Simulation summary

When TaWSSe3 (space group P-3m1) is calculated with HSE06+D3(BJ), the calculated band gap is 0.0 eV.
We ran DFT-LDA on ZnCdGeSe4 (space group I-4) ((001) in-plane biaxial strain of -4.5%) and found that its volume is 23 Å³ per atom.
We ran MACE-MPA-0 (machine-learned potential) on GaMo2C (space group C2/m) and found that its shear modulus (Hill average) is 58.51 GPa, its Young's modulus (Hill average) is 156.5 GPa, its energy relative to the P63/mmc structure is 50.22 meV/atom, its Poisson's ratio (Hill average) is 0.337, its longitudinal speed of sound in a polycrystal is 5.305 km/s and its transverse speed of sound in a polycrystal is 2.630 km/s.
When MoGe2 (space group P6222) ((0001) in-plane biaxial strain of -0.75%) is calculated with r2SCAN meta-GGA (remark: doubtful: the gap is so narrow that the bands may be crossed or inverted), the calculated smallest direct gap is 0.446 eV.
We ran PBEsol+DMFT on NiCa2N2 (space group C2/m) (ε_[010] = +1%, uniaxial) and found that its largest lasting moment of a d shell in the paramagnet is 0.047 μB and its largest instantaneous moment of a d shell is 1.044 μB.
We ran DFT (PBEsol) on Co2Ca2N3 (space group C2/m) and found that its energy of formation is -0.5 eV per atom.
When AlInTe2 (space group Cm) is calculated with r2SCAN meta-GGA, the calculated band gap is 0.9 eV.
When TaNbRu3 (space group Cmmm) is calculated with PET-MAD-S 1.6 (machine-learned potential), the transverse speed of sound in a polycrystal is 2.592 km/s and the elastic Debye temperature is 345.3 K.
When beta-Lu2Si2O7 is calculated with HSE06 hybrid DFT, the lattice constant a is 6.774 Å, the lattice constant b is 8.892 Å, the lattice constant c is 4.737 Å, the density is 6.167 g/cm³, the mean distance to the nearest neighbour is 1.734 Å and the β of the conventional cell is 102.1 °. When Lu2Si2O7 (C2/m) is measured, a = 6.762, b = 8.835, c = 4.711 Å (293 K, X-ray diffraction, on the paper's own axes) and the density is 6.1 g/cm³ (type C (monoclinic), powder, X-ray density).
We ran DFT (PBEsol) on Cd3S2Te (space group Immm) and found that its density of states within about 0.2 eV of the Fermi level is 0.135 states/eV per atom, its shear modulus (Hill average) is 31.30 GPa, its Young's modulus (Hill average) is 81.90 GPa, its Poisson's ratio (Hill average) is 0.308, its longitudinal speed of sound in a polycrystal is 4.138 km/s and its transverse speed of sound in a polycrystal is 2.179 km/s.
We ran SG4 on Co2Nb2GeSi (space group Pmc21) (remark: doubtful: the average over energy may be far from the value at the Fermi level itself, and can even change the other way) and found that its density of states within about 0.4 eV of the Fermi level is 0.577 states/eV per atom.
We ran PET-OMAD-S (machine-learned potential) on Mg4SSe3 (space group Amm2) ((001) in-plane biaxial strain of +1.2%) and found that its volume is 25 Å³ per atom.
When ScTlS2 (space group R-3m) is calculated with DFT (PBEsol), the density is 5.849 g/cm³, the mean distance to the nearest neighbour is 2.716 Å, the lattice constant a is 3.740 Å, the lattice constant c is 22.05 Å and the mean distance from the Sc site to its 6 nearest neighbours is 2.579 Å.
When HfIrNi (space group Cmcm) is calculated with WC, the density of states within about 0.2 eV of the Fermi level is 0.716 states/eV per atom.
We ran DFT (PBEsol) on Eu2H3Cl (space group P-3m1) and found that its lattice constant a is 3.937 Å, its lattice constant c is 6.555 Å, its density is 6.460 g/cm³, its mean distance to the nearest neighbour is 2.444 Å, its shortest distance from Cl to its first shell of neighbours is 2.986 Å and its longest distance from Cl to its first shell of neighbours is 3.278 Å.
We ran r²SCAN-L on Al3CoMn2 (space group P4/mmm) ((001) in-plane biaxial strain of +3%) and found that its net moment is 0.6 μB per atom.
When B2S2O9 (space group C2) is calculated with SevenNet-0+D3(BJ) (machine-learned potential), the volume is 11 Å³ per atom.
When NiLa (space group Cmcm) (+2% biaxial strain parallel to (001), zero out-of-plane strain) is calculated with CHGNet 0.3.0 (machine-learned potential), the energy relative to the unstrained cell is 4.843 meV/atom and the mean in-plane stress, positive in tension is 1.651 GPa.
When AgLaO3 (space group Pm-3m) is calculated with MS-PBEl, the volume is 14 Å³ per atom.
We ran r2SCAN meta-GGA on Pt3Fe (space group R-3m) (keeping the MoPt3 lattice) and found that its bulk modulus is 191 GPa.
We ran DFT (PBEsol) on Mg2Be4SeTe5 (space group Cm) (remark: doubtful) and found that its mean electron mass is 0.38 electron masses.
We ran SevenNet-0 (machine-learned potential) on Hf6C2B (space group P-31c) and found that its energy of formation is -0.6 eV per atom.
When NaAuTe2 (space group C2/m) is calculated with MACE-MPA-0 (machine-learned potential) (remark: doubtful: it relaxed to a cell whose proportions differ from the given one's by over 8%), the energy of formation is -0.5 eV per atom.
When SrCrO2 (space group P4/mmm) is calculated with SevenNet-l3i5 (machine-learned potential), the volume is 14 Å³ per atom.
When L12 LaSn3 (space group Pm-3m) is calculated with LDA (VWN), the calculated band gap is 0.0 eV. Experiment gives it a band gap of 0 eV (a metal, no gap).
We ran HSEsol on CuRh2Pd2 (space group Cmcm) (keeping the Ni2Pd2Cu lattice) and found that its density of states within about 0.2 eV of the Fermi level is 0.897 states/eV per atom.
We ran HSE06 hybrid DFT on Pt2NiCo2 (space group R3m) and found that its net moment is 1.3 μB per atom.
We ran PET-MAD-S 1.6+D3(BJ) (machine-learned potential) on As2SO2 (space group C2) and found that its volume is 19 Å³ per atom.
When GaNiPd2 (space group P4/mmm) is calculated with SCAN, the calculated band gap is 0.0 eV.
We ran r2SCAN meta-GGA on In7NAs3Sb3 (space group R3m) and found that its volume is 29 Å³ per atom.
We ran PBEsol+DMFT on Ir2MnV (space group P4/mmm) and found that its largest lasting moment of a d shell in the paramagnet is 1.636 μB, its largest instantaneous moment of a d shell is 2.531 μB and its mass enhancement of the quasiparticles is 2.720.
When RhAuO2 (space group R-3m) (+5.4% [1-100]/[0001] shear strain) is calculated with PBEsol+DMFT, the calculated band gap is 0.9 eV.